DFT results

epsilon-titanium(II) hydride (I4/mmm, tetragonal) was studied in r²SCAN, where its modulus of rigidity (G) equals 23.9 GPa, its modulus of elasticity equals 67.9 GPa, its Poisson's ratio (μ) equals 0.42, its ρ equals 3.89 g/cm3, its B equals 148 GPa and its universal anisotropic index equals 3.9. In experiments on it, the density is 3.9 g/cm³ (tetragonal) and the bulk modulus is 142 GPa (powder, synchrotron X-ray diffraction to 90 GPa). Within r2SCAN+U, tetragonal Dy2Mo2O7 (I41/a, tetragonal) is found to have a modulus of rigidity (G) of 94.0 GPa, a modulus of elasticity of 244 GPa, a Poisson's ratio (μ) of 0.30, a ρ of 7.68 g/cm3, a B of 200 GPa and a universal anisotropic index of 0.02. Ti3VPt12 (P4/mmm) was studied in r²SCAN, where its modulus of rigidity (G) equals 115 GPa, its modulus of elasticity equals 300 GPa, its Poisson's ratio (μ) equals 0.30, its ρ equals 17.5 g/cm3, its B equals 254 GPa and its universal anisotropic index equals 0.41. La2NiIrO6 (P21/c) was studied in r2SCAN+U, where its modulus of rigidity (G) equals 55.3 GPa, its modulus of elasticity equals 150 GPa, its Poisson's ratio (μ) equals 0.35, its ρ equals 8.34 g/cm3, its B equals 170 GPa and its universal anisotropic index equals 0.95. hexagonal Ca2In (P63/mmc, hexagonal) was studied in r²SCAN, where its modulus of rigidity (G) equals 14.2 GPa, its modulus of elasticity equals 36.9 GPa, its Poisson's ratio (μ) equals 0.30, its ρ equals 3.40 g/cm3, its B equals 30.4 GPa and its universal anisotropic index equals 0.64. monoclinic Ba2BiV3O11 (P21/c, monoclinic) was studied in r²SCAN, where its modulus of rigidity (G) equals 23.9 GPa, its modulus of elasticity equals 63.7 GPa, its Poisson's ratio (μ) equals 0.33, its ρ equals 5.12 g/cm3, its B equals 60.9 GPa and its universal anisotropic index equals 1.7. Within r2SCAN+rVV10, tetragonal BaIn2Se4 (I422, tetragonal) is found to have a modulus of rigidity (G) of 18.0 GPa, a modulus of elasticity of 45.0 GPa, a Poisson's ratio (μ) of 0.25, a ρ of 5.23 g/cm3, a B of 29.6 GPa and a universal anisotropic index of 0.32. Within r2SCAN+U, triclinic CaLaFeSbO6 (P1, triclinic) is found to have a modulus of rigidity (G) of 57.9 GPa, a modulus of elasticity of 154 GPa, a Poisson's ratio (μ) of 0.33, a ρ of 5.94 g/cm3, a B of 145 GPa and a universal anisotropic index of 0.21.